First-principles data

PBEsol gives the (11-20) surface plane of Ge4Si3C [P3m1, trigonal] (7.5 Å thin film) a calculated electronic band gap of 0.00 eV.
HSE03 predicts that the (100) surface of KLaTi2O6 [I-42m] (8.2 Å film) has a calculated electronic band gap of 3.62 eV.
PBE predicts that the (010) surface of BaSrF2I2 [P21/m] (9.1 Å film) has a calculated electronic band gap of 4.25 eV.
HSE06@PBE predicts that the (11-20) surface plane of HfSiC2 [R3m, rhombohedral] (6.6 Å thin film) has a calculated electronic band gap of 1.57 eV.
LDA gives zinc-blende InP [F-43m, cubic] a calculated electronic band gap of 0.18 eV. In experiments on InP (F-43m), the band gap is 1.3 eV (300 K).
PBEsol predicts that BaSrTi2O6 [I4mm] has a calculated electronic band gap of 1.80 eV. Experiment gives BaSrTi2O6 (alloy, Pm-3m) a band gap of 3.46 eV (film, optical absorption edge).
r2SCAN gives the (001) surface plane of silver selenide (Ag2Se) [P2_12_12_1, orthorhombic] (15.4 Å thin film) a calculated electronic band gap of 0.00 eV. In the lab, bulk Ag2Se (P212121) shows a band gap of 0.07 eV (approximate).
PBEsol gives zirconium titanium cobalt silicide (ZrTiCoSi2) [I-4m2, tetragonal] a calculated electronic band gap of 0.00 eV.
SCAN predicts that the (0001) surface plane of dhcp Al (11.8 Å thin film) has a calculated electronic band gap of 0.00 eV. Experimentally, bulk Al (Fm-3m) has a band gap of 0 eV (a metal, no gap).
PBEsol gives ruthenium nickel silicide (RuNi2Si3) [P-4m2, tetragonal] a calculated electronic band gap of 0.00 eV.
rVV10 predicts that a nanosheet of ordered HfS1.5Se0.5 [Cm, monoclinic] (1-layer) has a calculated electronic band gap of 0.83 eV.
PBE predicts that a sheet of ZrVS4 has a calculated electronic band gap of 0.00 eV.
PBE predicts that a (11-20)-oriented film of Bi (ca. 9 Å thick, outermost bismuth exchanged for arsenic) has a calculated electronic band gap of 0.00 eV.
PBEsol predicts that the (010) surface of GeSi2N4 [P21/m] (7.4 Å film) has a calculated electronic band gap of 1.00 eV.
r2SCANh predicts that scheelite-type BaWO4 [I4_1/a, tetragonal] has a calculated electronic band gap of 6.02 eV.
PBE gives the (10-10) surface of wurtzite GeC [P63mc] (8.4 Å film, hydrogen-capped) a calculated electronic band gap of 2.69 eV.
PBE0@PBE predicts that ordered Hf0.5Zr0.5O2 [P2_1/m, monoclinic] has a calculated electronic band gap of 6.96 eV.
PBEsol gives the (010) surface of Ca2SnGe [Amm2] (9.3 Å film) a calculated electronic band gap of 0.00 eV.
HSE06@PBE gives the (001) surface plane of stishovite (SiO2) [P4_2/mnm, tetragonal] (12.1 Å thin film) a calculated electronic band gap of 4.41 eV. In experiments on bulk SiO2 (P42/mnm), the optical gap is 8.75 eV (single crystal, 290 K, optical absorption threshold).
PBEsol gives the (001) surface plane of scheelite-type ZrGeO4 (7.9 Å thin film) a calculated electronic band gap of 3.91 eV.
r2SCAN predicts that Y4Sb2S3 [P-6m2, hexagonal] has a calculated electronic band gap of 0.00 eV.
HSE06 predicts that indium gallium aluminum phosphide (InGaAl2P4) [P1, triclinic] has a calculated electronic band gap of 2.07 eV.
HSE06@PBE gives a nanosheet of orthorhombic GeS (3-layer) a calculated electronic band gap of 2.16 eV. In experiments on GeS (Pnma), the band gap is 1.6 eV (nanostructure, 60 layers, absorption edge).
rSCAN gives In2Si2O7 [C2/m, monoclinic] a calculated electronic band gap of 3.34 eV.